Compound, Space group, System, Method, Remark, Result, expt.
CrNi, "P4/mmm, No. 123", -, DFT (r2SCAN), -, volume 11 Å³ per atom, -
CaFeS2O8, C2/m, -, hybrid DFT (HSE06), -, net magnetic moment 0.3 μB per atom, -
Ba2MgS2BrCl, "I4mm, No. 107", -, hybrid DFT (HSE06), -, formation energy -2.2 eV per atom, -
CoNi5, "P4/mmm, No. 123", -0.8% axial strain in the [110] direction, DFT (r2SCAN), without LO-TO splitting, highest zone-center phonon frequency 296 cm⁻¹, -
Sn2S3Se, Ima2, -1% biaxial strain in the (001) plane, hybrid DFT (HSE06), -, computed smallest direct gap 1.560 eV, -
PdNiGa, "P4/nmm, No. 129", -, DFT (LDA), -, volume 13 Å³ per atom, -
β-trisilicon tetranitride, "P63/m, No. 176", -, r²SCAN+D4, -, volume 10 Å³ per atom, "volume 10.39 Å³/atom (200 K, diffraction)"
BeZn3S4, "P-4m2, No. 115", -, HSE06+BSE, -, refractive index at 589 nm with excitons 2.526, -
Pb2Sn2HgS5, "Cm, No. 8", -, BEEF-vdW, -, formation energy -0.5 eV per atom, -
GaAl6Sb3As4, "C2/m, No. 12", -, PET-MAD-S 1.6 (machine-learned potential), without LO-TO splitting, highest zone-center phonon frequency 268 cm⁻¹, -
Mg2AlSi, "Amm2, No. 38", cell parameters taken from Mg2GaSi, r²SCAN-L, -, density of states within about 0.2 eV of the Fermi level 0.217 states/eV per atom; mean Fermi velocity 8.291 10⁵ m/s, -
LiBC, P-6m2, -, hybrid DFT (HSE06), doubtful: it includes the strain energy of another functional's geometry, formation energy -0.4 eV per atom, -
thortveitite-type scandium digermanate, -, biaxially strained by -0.75% in the (100) plane, DSH+SOC, -, computed smallest direct gap 8.026 eV, -
HfZr4Au, P4/mmm, -, DFT (PBEsol), without LO-TO splitting, highest zone-center phonon frequency 186 cm⁻¹, -
Cs2AuBr, "Cmcm, No. 63", -, PET-MAD-S 1.6 (machine-learned potential), -, lowest optical phonon at the zone centre (negative if imaginary) 13.13 cm⁻¹, -
IrCu, Pm-3m, -, vdW-DF2, -, volume 14 Å³ per atom, -